Calculations on ScNi4As2 in P42/mnm with PBE yield a unit-cell parameter a of 7.081 Å and a unit-cell parameter c of 3.758 Å.
With PBEsol, we obtain for a sheet of BiScSeTe2 (+1.2% uniaxial strain along a shortest lattice vector) a unit-cell parameter a of 4.131 Å, a unit-cell parameter b of 7.172 Å, a ⟨dNN⟩ of 2.870 Å, a vertical height h between the lowest and highest atoms of 7.011 Å, a shortest Te–X distance (X in the first shell) of 2.873 Å and a first-shell Te bond distance (max.) of 2.961 Å.
With PBEsol, we obtain for Mn6GaAl in Cmmm (+2.4% biaxial strain in the (001) plane) a unit-cell parameter a of 5.398 Å, a unit-cell parameter b of 7.040 Å, a unit-cell parameter c of 5.208 Å, a ρ_calc of 7.155 g/cm3, a ⟨dNN⟩ of 2.571 Å and a shortest Ga–X distance (X in the first shell) of 2.571 Å.
With PBE, we obtain for TiSiC2 in #160 a unit-cell parameter a of 3.196 Å, a unit-cell parameter c of 16.12 Å, a ρ_calc of 3.492 g/cm3 and a ⟨dNN⟩ of 1.942 Å.
Calculations on Ga2AsSb in P3m1 (+2% biaxial strain in the (0001) plane) with PBE yield a unit-cell parameter a of 4.308 Å, a unit-cell parameter c of 6.915 Å, a ρ_calc of 5.022 g/cm3, a ⟨dNN⟩ of 2.569 Å, a shortest Ga–X distance (X in the first shell) of 2.508 Å and a first-shell Ga bond distance (max.) of 2.702 Å.
With r2SCAN, we obtain for hafnium zirconium titanium nitride (HfZrTiN3) in #156 (under biaxial strain of -2.4% in the (0001) plane) a unit-cell parameter a of 3.082 Å, a unit-cell parameter c of 7.847 Å, a ρ_calc of 9.251 g/cm3, a ⟨dNN⟩ of 2.181 Å, a shortest N–X distance (X in the first shell) of 2.124 Å and a first-shell N bond distance (max.) of 2.287 Å.
With PBEsol, we obtain for Rb2CdSeSO6 in #160 a unit-cell parameter a of 5.656 Å, a unit-cell parameter c of 19.59 Å, a ρ_calc of 4.501 g/cm3 and a ⟨dNN⟩ of 1.935 Å.
Calculations on ordered W0.5Mo0.5B2 in #166 (under biaxial strain of +1.5% in the (10-10) plane) with PBEsol yield a unit-cell parameter a of 2.993 Å, a unit-cell parameter c of 42.34 Å, a ρ_calc of 9.690 g/cm3, a ⟨dNN⟩ of 1.934 Å, a shortest W–X distance (X in the first shell) of 2.228 Å and a first-shell W bond distance (max.) of 2.406 Å.
With PBEsol, we obtain for ordered Cd0.5Zn0.5S0.75Se0.25 in #156 (under biaxial strain of +1.5% in the (0001) plane) a unit-cell parameter a of 4.042 Å, a unit-cell parameter c of 26.09 Å, a ρ_calc of 4.774 g/cm3, a ⟨dNN⟩ of 2.409 Å, a shortest S–X distance (X in the first shell) of 2.311 Å and a first-shell S bond distance (max.) of 2.511 Å.
Calculations on BaCa2PAs in P4mm with PBE yield a unit-cell parameter a of 5.041 Å, a unit-cell parameter c of 7.224 Å, a ρ_calc of 2.925 g/cm3 and a ⟨dNN⟩ of 2.876 Å.
With PBE, we obtain for BiSbO2Te2 in #65 (pressure: 1.5 GPa) a unit-cell parameter a of 7.324 Å, a unit-cell parameter b of 11.90 Å, a unit-cell parameter c of 3.306 Å, a ρ_calc of 7.125 g/cm3, a ⟨dNN⟩ of 2.461 Å and a shortest O–X distance (X in the first shell) of 2.148 Å.
When Ag3Sn (Pmmn) is measured, a = 4.78, b = 5.968, c = 5.184 Å (diffraction, on the paper's own axes). When unstrained Ag3Sn (Cu3Ti type (oP8), Pmmn) is measured, the density is 9.93 g/cm³. Calculations on epsilon-Ag3Sn (under biaxial strain of +4.5% in the (010) plane) with PBEsol yield a unit-cell parameter a of 5.002 Å, a unit-cell parameter b of 5.707 Å, a unit-cell parameter c of 5.354 Å, a ρ_calc of 9.611 g/cm3, a ⟨dNN⟩ of 2.849 Å and a shortest Sn–X distance (X in the first shell) of 2.856 Å.
When GeTe (R3m) is measured, the density is 6.14 g/cm³. Calculations on orthorhombic GeTe with rev-vdW-DF2 yield a unit-cell parameter a of 12.01 Å, a unit-cell parameter b of 4.226 Å, a unit-cell parameter c of 4.271 Å, a ρ_calc of 6.137 g/cm3, a ⟨dNN⟩ of 2.898 Å and a shortest Ge–X distance (X in the first shell) of 2.898 Å.
With PBEsol, we obtain for NbW2Mo2 in Fmm2 a unit-cell parameter a of 3.162 Å, a unit-cell parameter b of 4.476 Å, a unit-cell parameter c of 22.41 Å, a ρ_calc of 13.66 g/cm3, a ⟨dNN⟩ of 2.716 Å and a shortest W–X distance (X in the first shell) of 2.707 Å.
With PBE, we obtain for Ni3Sn2Bi2 intermetallic in #8 (-2% uniaxial deformation along [100]) a unit-cell parameter a of 12.44 Å, a unit-cell parameter b of 4.176 Å, a unit-cell parameter c of 5.499 Å, a ρ_calc of 9.981 g/cm3, a ⟨dNN⟩ of 2.640 Å and a shortest Ni–X distance (X in the first shell) of 2.545 Å.
With PBEsol, we obtain for CaMgMn2Bi4 intermetallic in #25 a unit-cell parameter a of 4.428 Å, a unit-cell parameter b of 4.434 Å, a unit-cell parameter c of 10.15 Å, a ρ_calc of 8.418 g/cm3 and a ⟨dNN⟩ of 2.979 Å.
With PBEsol, we obtain for zirconium carbide (Zr3C2) in #194 a unit-cell parameter a of 3.298 Å, a unit-cell parameter c of 16.42 Å, a ρ_calc of 6.392 g/cm3, a ⟨dNN⟩ of 2.258 Å, a shortest C–X distance (X in the first shell) of 2.231 Å and a first-shell C bond distance (max.) of 2.365 Å.
With PBE, we obtain for FeCo2Pd in P4mm a unit-cell parameter a of 2.640 Å, a unit-cell parameter c of 7.114 Å, a ρ_calc of 9.384 g/cm3 and a ⟨dNN⟩ of 2.504 Å.
With r2SCAN, we obtain for zirconium ruthenium nitride (ZrRuN2) in #156 (pressure: 10 GPa) a unit-cell parameter a of 3.065 Å, a unit-cell parameter c of 10.93 Å, a ρ_calc of 8.228 g/cm3, a ⟨dNN⟩ of 2.096 Å and a mean Zr-site bond distance (CN = 6) of 2.278 Å.
Calculations on strontium titanium ruthenium oxide (Sr3TiRu2O9) in #65 (+2.25% uniaxial deformation along [100]) with PBE yield a unit-cell parameter a of 5.711 Å, a unit-cell parameter b of 16.64 Å, a unit-cell parameter c of 3.942 Å, a ρ_calc of 5.825 g/cm3, a ⟨dNN⟩ of 2.131 Å and a shortest Ru–X distance (X in the first shell) of 1.971 Å.
Calculations on SrTiO2Se in #25 (pressure: 7.5 GPa) with LDA yield a unit-cell parameter a of 3.820 Å, a unit-cell parameter b of 4.717 Å, a unit-cell parameter c of 4.210 Å, a ρ_calc of 5.395 g/cm3, a ⟨dNN⟩ of 2.129 Å and a shortest O–X distance (X in the first shell) of 1.739 Å.
Calculations on In2GaAlN4 in P3m1 (P3m1 order with 40% unlike pairs) with PBEsol yield a unit-cell parameter a of 3.330 Å, a unit-cell parameter c of 10.95 Å, a ρ_calc of 6.037 g/cm3 and a ⟨dNN⟩ of 1.973 Å.
As measured, CrNbF6 (I4/mmm) has a = 5.54, c = 8.453 Å (powder diffraction). With r2SCAN, we obtain for CrNbF6 in I4/mmm a unit-cell parameter a of 5.653 Å, a unit-cell parameter c of 8.549 Å, a ρ_calc of 3.147 g/cm3, a ⟨dNN⟩ of 1.953 Å, a shortest Nb–X distance (X in the first shell) of 1.914 Å and a first-shell Nb bond distance (max.) of 2.021 Å.
Calculations on ordered PbZr0.5Ti0.5O3 in #99 (under biaxial strain of +1.2% in the (110) plane) with PBEsol yield a unit-cell parameter a of 4.000 Å, a unit-cell parameter c of 8.528 Å, a ρ_calc of 7.907 g/cm3, a ⟨dNN⟩ of 2.066 Å, a shortest Zr–X distance (X in the first shell) of 1.965 Å and a first-shell Zr bond distance (max.) of 2.059 Å.